| Formula | Symmetry | Case | Theory | Remark | Result | measured |
|---|---|---|---|---|---|---|
| Sn2V2STe7 | P3m1 | - | r²SCAN+D3(BJ) | - | ρ_calc 6.412 g/cm^3; average nearest-neighbor distance 2.828 Å; cell parameter a 3.617 Å; c 28.91 Å; average Sn-site bond length (6 nearest neighbors) 3.033 Å | - |
| Sc6InGaAl4N12 | Cm | - | PET-OMAD-S+D3(BJ) (machine-learned potential) | - | formation energy from the elements -1.4 eV atom⁻¹ | - |
| SnReS2Se2 | C2/m | - | mBEEF | - | computed bandgap 0.0 eV | - |
| PuCl3 | - | sheet | LDA+U+SOC | - | ionization potential 6.6 eV | - |
| Y3Co3Ge | Cmcm | - | hybrid DFT (HSE06) | doubtful: it relaxed to a cell whose proportions differ from the given one's by over 8% | computed bandgap 0.0 eV | - |
| Ti4CrC2N3 | I4mm | - | hybrid DFT (HSE06) | not the ground state; doubtful | formation energy from the elements -1.3 eV atom⁻¹ | - |
| Pt5Al | P4/mmm | - | DFT (r2SCAN) | - | average DOS within approximately ±0.2 eV of the Fermi level 1.060 states/eV per atom; G_Hill 62.85 GPa; Hill-averaged Young's modulus 173.8 GPa; c11 378.5 GPa; c12 146.9 GPa; c13 215.5 GPa | - |
| Zr2HfWN4 | C2/m | - | SevenNet-l3i5 (machine-learned potential) | - | formation energy from the elements -1.2 eV atom⁻¹ | - |
| Ti3MoSe8 | P-3m1 | - | BEEF-vdW | doubtful: it includes the strain energy of another functional's geometry | formation energy from the elements -0.9 eV atom⁻¹ | - |
| Mg2Pt3Si | R-3m | - | rev-vdW-DF2 | doubtful: it includes the strain energy of another functional's geometry | formation energy from the elements -0.8 eV atom⁻¹ | - |
| GaBPAs | R3m | - | rVV10 | doubtful: the gap is so narrow that the bands may be crossed or inverted | computed bandgap 0.1 eV | - |
| vacancy-ordered double perovskite Rb2SnCl6 | - | in the unit cell of Cs2SnCl6 | AM05 | - | G_Hill 4.27 GPa; Hill-averaged Young's modulus 10.58 GPa; c11 11.73 GPa; c12 4.26 GPa; c44 4.67 GPa | - |
| MnFe4Al3 | P4/mmm | +1% uniaxial strain along [001] | DFT (LDA) | doubtful | net magnetic moment μ 0.1 μ_B/atom | - |
| GeAl2S4 | C2/m | - | DFT (PBEsol) | doubtful: the gap is so narrow that the bands may be inverted | conduction-band effective mass 0.22 m0 | - |
| BaSr2MgBi2O | I4mm | - | hybrid DFT (HSE06) | - | computed minimum direct band gap 0.483 eV | - |
| Lu2Mn2O3Se2 | I4/mmm | - | TM | not the ground state | net magnetic moment μ 0.8 μ_B/atom | - |
| ScHfGa4 | F-43m | - | DFT (PBEsol) | - | compression modulus 111 GPa | - |
| C30H18 | P21/c | at 4 GPa | HSE06+D3 | - | cell parameter a 8.949 Å; lattice constant b 13.86 Å; c 6.220 Å; ρ_calc 1.659 g/cm^3; average nearest-neighbor distance 1.157 Å; d_min(C–first shell) 1.075 Å | C30H18 (P21/c): a = 9.315, b = 14.983, c = 6.506 Å (single crystal, 100 K, single-crystal diffraction, on the paper's own axes) |
| GeSb2Te4 | - | sheet | DFT (LDA) | doubtful | ionization potential 5.2 eV | - |
| HgInGa4Se8 | P-42m | - | optB86b-vdW | doubtful: it includes the strain energy of another functional's geometry | formation energy from the elements -0.5 eV atom⁻¹ | - |
| Hf2N2BrI | Pmm2 | - | r²SCAN+D3(BJ) | - | computed bandgap 2.2 eV | - |
| ScFeC2 | Amm2 | - | SOGGA11 | - | volume 11 Å^3/atom | - |
| CaAu4Pt2 | I4/mmm | - | PET-OMAD-S (machine-learned potential) | - | frequency of the lowest Γ-point optical mode (negative values denote imaginary frequencies) 48.26 cm-1 | - |
| Fe7Co | I4/mmm | - | DFT (PBEsol) | - | average DOS within approximately ±0.2 eV of the Fermi level 0.867 states/eV per atom; spin polarization P close to the Fermi level 33.79 %; G_Hill 100.1 GPa; Hill-averaged Young's modulus 258.4 GPa; c11 352.4 GPa; c12 110.2 GPa | - |
| C13H11Br2N2Sb | Cm | at 2 GPa | DFT (r2SCAN) | - | computed minimum direct band gap 2.268 eV | - |
| AlGaS2 | Cm | - | r²SCAN+D3(BJ) | - | formation energy from the elements -1.0 eV atom⁻¹ | - |
| Mg2In2O5 | P63/mmc | - | DFT (r2SCAN) | - | ρ_calc 5.103 g/cm^3; average nearest-neighbor distance 2.018 Å; cell parameter a 3.447 Å; c 22.65 Å; mean first-shell distance ⟨R⟩ for the In site 2.160 Å | - |
| ZrVCu2Ga4 | P4mm | - | hybrid DFT (HSE06) | - | volume 15 Å^3/atom | - |
| Fe2NiB | I-4 | +1% uniaxial deformation along [001] | BEEF-vdW | - | average DOS within approximately ±0.4 eV of the Fermi level 0.837 states/eV per atom; spin polarization P close to the Fermi level -43.14 %; largest local spin magnetic moment μ_spin 2.322 Bohr magnetons | - |
| Rb2SI4 | I4/mmm | in the unit cell of Rb2SBr4 | rSCAN | - | conduction-band effective mass 0.32 m0 | - |
| BaYAlO4 | I4mm | in the unit cell of BaLaAlO4 | hybrid DFT (HSE06) | - | computed bandgap 4.9 eV | - |
| Ni3AuSn2 | P6/mmm | - | DFT (LDA) | doubtful | average DOS within approximately ±0.2 eV of the Fermi level 0.616 states/eV per atom | - |